Simulation summary

We ran OFR2 on Ti3Sb in Cmcm, #63 (remark: doubtful: it includes the strain energy of another functional's geometry) and found that its formation energy is -0.4 eV per atom.

When SrMgSb in I4/mmm, #139 is calculated with HSE06, the computed VBM–CBM gap is 0.0 eV.

We ran r2SCAN on Hf2ZrTiN2 in P2/m, #10 ((2,2) superlattice) and found that its cell volume per atom is 15 A^3/atom.

We ran HSE06 on Pt2Ge2TeSe in P21, #4 ((4,4) superlattice) and found that its formation energy is -0.6 eV per atom.

We ran HSE06 on LaPtGe2 in Cmcm, #63 and found that its computed VBM–CBM gap is 0.0 eV.

When Ca4CdPb2 in R-3m, #166 is calculated with HSE06, the computed VBM–CBM gap is 0.0 eV.

When Ti2Fe3Pt3 in Pmmm, #47 is calculated with MACE-MPA-0 (machine-learned potential), the Debye temperature derived from elastic moduli is 372.2 K.

When Nb2CoIrSi2 in P-4m2 (1 + 1 superlattice) is calculated with r2SCAN (remark: doubtful: two programs disagree under PBEsol), the conduction-band effective mass is 0.23 mₑ.

We ran PBEsol0 on WMoAsPBr2 in P3m1, #156 ((1,1) superlattice) and found that its computed VBM–CBM gap is 1.4 eV.

We ran HSE06 on ScAgCuIn in F-43m, #216 and found that its Poisson's ratio ν_H in the Hill approximation is 0.325.

We ran r2SCAN on Ru2CoNi2Al3 in R3m, #160 and found that its computed VBM–CBM gap is 0.0 eV.

We ran r2SCAN on Hf2Sc4CuAu in Pmmm, #47 ((1,1) superlattice) and found that its density is 7.973 g/cc, its mean distance to the closest neighbouring atom is 2.950 Å, its unit-cell edge length a is 3.203 Å, its unit cell dimension b is 6.406 Å, its lattice parameter c is 8.092 Å and its mean nearest-neighbour (NN) distance of copper for a coordination number of 12 is 2.975 Å.

When TaW3 in Fm-3m, #225 is calculated with PET-OMAD-S (machine-learned potential), the cell volume per atom is 16 A^3/atom.

We ran r2SCAN on LaYCd6 in P4/nmm, #129 ((2,2) superlattice) (remark: doubtful: it includes the strain energy of another functional's geometry) and found that its formation energy is -0.3 eV per atom.

When Ti2Pt2CuPdAu2 in P-4m2, #115 ((1,1) superlattice) is calculated with PBEsol, the cell volume per atom is 15 A^3/atom.

When NaCuMnTeSe in P3m1, #156 ((1,1) superlattice) is calculated with BEEF-vdW, the largest atomic spin magnetic moment is 4.237 μ_B.

When CrHfCN in I-4m2, #119 ((1,1) superlattice) is calculated with SevenNet-l3i5 (machine-learned potential), the Debye temperature derived from elastic moduli is 488.6 K.

We ran LDA on Ca2MoSeO8 in I-4, #82 ((1,1) superlattice) (remark: doubtful: it includes the strain energy of another functional's geometry) and found that its formation energy is -2.4 eV per atom.

We ran optB88-vdW on Zr2Cu2SiGeP2 in P-4m2, #115 ((1,1) superlattice) (remark: doubtful: it includes the strain energy of another functional's geometry) and found that its formation energy is -0.7 eV per atom.

We ran r2SCAN on LaYMgAl in P4mm, #99 and found that its cell volume per atom is 27 A^3/atom.

We ran LDA on sphalerite-type cadmium selenide and found that its v_L (polycrystal) is 3.708 km s⁻¹, its transverse wave speed c_T in a polycrystalline solid is 1.688 km s⁻¹ and its Debye temperature derived from elastic moduli is 188.7 K. In the lab, CdSe (P63mc) shows a longitudinal speed of sound of 3.68 km/s (polycrystal, 295 K, ultrasonic pulse-echo), a transverse speed of sound of 1.622 km/s (polycrystal, 295 K, ultrasonic pulse-echo) and a Debye temperature of 181.7 K (at 0 K).

When Ca4NiCo3 in Pmm2, #25 is calculated with r2SCAN (remark: doubtful: it includes the strain energy of another functional's geometry), the formation energy is 0.2 eV per atom.

When GdLuTi4Ir4 in P4/nmm (2 + 2 superlattice) is calculated with HSE06, the DOS within ~0.4 eV of E_F is 0.589 states/eV per atom, the spin polarization near the Fermi level is 2.61 % and the largest atomic spin magnetic moment is 7.343 μ_B.

When Hf2Ru in P4/mmm, #123 is calculated with rSCAN (remark: doubtful: it includes the strain energy of another functional's geometry), the formation energy is -0.6 eV per atom.

When Hf2CoPt in P21/m, #11 is calculated with MACE-MPA-0 (machine-learned potential), the Debye temperature derived from elastic moduli is 231.0 K.

We ran HSE06+D3(BJ) on AcHFI in R3m and found that its computed VBM–CBM gap is 4.7 eV.

When Cs2MnCdBr6 in P-3m1, #164 ((1,1) superlattice) is calculated with r²SCAN+rVV10, the formation energy is -1.8 eV per atom.

When Nb2Mo2C3 in R3m (4 + 4 superlattice) is calculated with SOGGA (remark: doubtful: it includes the strain energy of another functional's geometry), the formation energy is -0.3 eV per atom.

When Zr2TaAu in P4/mmm, #123 is calculated with TPSS, the DOS within ~0.4 eV of E_F is 1.034 states/eV per atom.

We ran HISS on MnCu5 in Amm2, #38 (remark: not the ground state) and found that its magnetic moment is 0.8 Bohr magnetons per atom.

We ran PBEsol+DMFT on PdPtGe in P63mc, #186 and found that its computed VBM–CBM gap is 0.0 eV.

When BaCuGe2 in Cmcm, #63 is calculated with PBEsol, the cell volume per atom is 22 A^3/atom.